DFT results

- Ni<sub>5</sub>Si, (010) thin film, thickness of about 11 Å, with substitution of the outermost Ni by Co: DFT-PBEsol total magnetic moment per atom 0.47 μ_B/atom
- Mn<sub>3</sub>B<sub>4</sub> [C2/m]: DFT-HSE06 total magnetic moment per atom 1.27 μ_B/atom
- Fe<sub>3</sub>PdPtNi<sub>2</sub> [P-1]: HSE03 (remark: doubtful: the cells may be in different spin or electronic states, so their differences needn't come from the stated change) total magnetic moment per atom 1.67 μ_B/atom
- ScCrO4 [I41/amd], (110) surface, 4.8 Å film: DFT-r2SCAN total magnetic moment per atom 0.17 μ_B/atom
- Fe<sub>2</sub>CoNiGe<sub>8</sub> [Immm]: DFT-PBEsol total magnetic moment per atom 0.10 μ_B/atom
- MnAsS4 [C2/m]: DFT (LDA) total magnetic moment per atom 0.33 μ_B/atom
- Zr<sub>2</sub>VCu<sub>3</sub> [R-3m]: DFT-r2SCAN total magnetic moment per atom 0.18 μ_B/atom
- Rb<sub>2</sub>OsCl<sub>4</sub>Br<sub>2</sub> [I4/mmm]: DFT-PBEsol total magnetic moment per atom 0.22 μ_B/atom
- rock-salt chromium nitride: DFT-r2SCAN (remark: not the ground state) total magnetic moment per atom 1.47 μ_B/atom
- CoIn [P6/mmm], (10-10) surface, 10.4 Å film: DFT-PBEsol total magnetic moment per atom 0.49 μ_B/atom
- UPt<sub>2</sub>Sn [P6<sub>3</sub>/mmc]: OFR2 total magnetic moment per atom 0.48 μ_B/atom
- Nb<sub>2</sub>Co<sub>7</sub>, (001) thin film, thickness of about 12 Å, with substitution of the outermost Co by Cu: DFT-r2SCAN (remark: doubtful) total magnetic moment per atom 0.83 μ_B/atom
- Mn4GaAl5 [C2/m], (010) surface, 7.9 Å film: r²SCAN+rVV10 total magnetic moment per atom 1.29 μ_B/atom
- chromium(II) bromide [P4<sub>2</sub>/mnm]: PBEsol+U total magnetic moment per atom 1.33 μ_B/atom
- Ir<sub>2</sub>Co(001) slab [C2/m], 12.0 Å slab: DFT-PBEsol total magnetic moment per atom 0.53 μ_B/atom
- vanadium(III) oxyfluoride(001) slab [P4<sub>1</sub>2<sub>1</sub>2], 4.6 Å slab: DFT-PBEsol total magnetic moment per atom 0.67 μ_B/atom
- CrZrTaC<sub>3</sub> [Imm2]: DFT-r2SCAN total magnetic moment per atom 0.42 μ_B/atom
- BaMnP [P4/nmm], (100) surface, 7.5 Å film: DFT-PBEsol total magnetic moment per atom 0.54 μ_B/atom
- IrRuCo<sub>2</sub>Ni<sub>4</sub>Al<sub>8</sub> [Fmm2]: DFT-r2SCAN (remark: doubtful) total magnetic moment per atom 0.16 μ_B/atom
- Rb<sub>2</sub>NiBr<sub>5</sub>(100) slab [I4mm], 11.1 Å slab: DFT-r2SCAN total magnetic moment per atom 0.12 μ_B/atom
- ZnCo<sub>3</sub>Te<sub>4</sub>O<sub>12</sub> [P-1]: r²SCAN+rVV10 (remark: not the ground state) total magnetic moment per atom 0.45 μ_B/atom
- BaVNiP<sub>2</sub> [I-4m2]: DFT-r2SCAN total magnetic moment per atom 0.21 μ_B/atom
- B20 iron germanide [P2<sub>1</sub>3]: DFT-r2SCAN total magnetic moment per atom 1.00 μ_B/atom [lab value: saturation moment per atom 0.5 μB (cubic B20)]
- TaRu<sub>2</sub>Fe(110) slab [Fm-3m], 8.6 Å slab: DFT-PBEsol total magnetic moment per atom 0.94 μ_B/atom